First-principles data

Compound & Space group & System & lab value & Theory & Remark & Result \\
\hline
KNa2Au3SbP & R3m & -1.6% biaxial strain in the (0001) plane & - & PBEsol & - & volume 24 Å³ per atom \\
SnSe & P3m1 & -1.2% biaxial strain in the (0001) plane & - & LDA & - & density of states within about 0.2 eV of the Fermi level 0.078 states/eV per atom \\
Sn$_6$SiC & P3m1, No. 156 & (0001)-plane biaxial strain: +0.75% & - & PET-OMat-S (machine-learned potential) & - & volume 30 Å³ per atom \\
K$_2$NaH$_2$F & Cm, No. 8 & (001)-plane biaxial strain: +1.2% & - & PBEsol & - & calculated smallest direct gap 3.304 eV \\
MgAuIn & F-43m & - & - & optPBE-vdW & - & density of states within about 0.2 eV of the Fermi level 0.407 states/eV per atom; mean Fermi velocity 10.38 10⁵ m/s; shear modulus (Hill average) 17.51 GPa; Young's modulus (Hill average) 47.94 GPa; elastic constant C11 82.89 GPa; elastic constant C12 49.90 GPa \\
indium aluminum telluride InAlTe$_3$ & C2/m, No. 12 & - & - & r²SCAN+D3(BJ) & - & density 5.204 g/cm³; mean distance to the nearest neighbour 2.672 Å; lattice constant a 14.23 Å; lattice constant b 4.177 Å; lattice constant c 11.31 Å; β of the conventional cell 95.54 ° \\
Na4ZnSb2 & R-3m & - & - & PBEsol & - & mean electron effective mass 0.16 electron masses \\
alpha-tin & Fd$\bar{3}$m, No. 227 & at a pressure of 0.5 GPa & Sn (Fd-3m) at ambient pressure: volume 34.19 Å³/atom (diffraction) & MS-B86bl & - & volume 35 Å³ per atom \\
BaMg2AuZn & I4mm & - & - & r²SCAN+rVV10 & - & formation energy -0.4 eV per atom \\
lead cadmium tin sulfide Pb$_3$CdSnS$_5$ & R3m, No. 160 & uniaxially strained by +1% along [0001] & - & HSE06 & - & calculated smallest direct gap 0.806 eV; energy relative to the unstrained cell 0.479 meV/atom; uniaxial stress, positive in tension 0.630 GPa \\
tin zinc oxide Sn$_2$ZnO$_3$ & P2$_1$/m, No. 11 & - & - & SevenNet-l3i5 (machine-learned potential) & - & formation energy -1.2 eV per atom \\
MgHg4Se5 & I-4 & - & - & r2SCAN & - & volume 29 Å³ per atom \\
lithium thioantimonate & P$\bar{4}$3m, No. 215 & - & - & PET-OMAD-S (machine-learned potential) & without LO-TO splitting & highest zone-center phonon frequency 402 cm⁻¹ \\
MnPtNi2 & I-4m2 & - & - & PBEsol & - & volume 12 Å³ per atom \\
cadmium mercury zinc sulfide CdHgZn$_2$S$_4$ & I$\bar{4}$2m, No. 121 & - & - & DD-r²SCANH & - & calculated smallest direct gap 2.379 eV \\
Zr-V-Al compound Zr$_2$VAl$_3$ & R$\bar{3}$m, No. 166 & uniaxially strained by -1.2% along [0001] & - & r2SCAN & - & lattice constant a 5.323 Å; lattice constant c 12.90 Å; density 4.945 g/cm³; mean distance to the nearest neighbour 2.784 Å; shortest distance from V to its first shell of neighbours 2.643 Å; longest distance from V to its first shell of neighbours 2.643 Å \\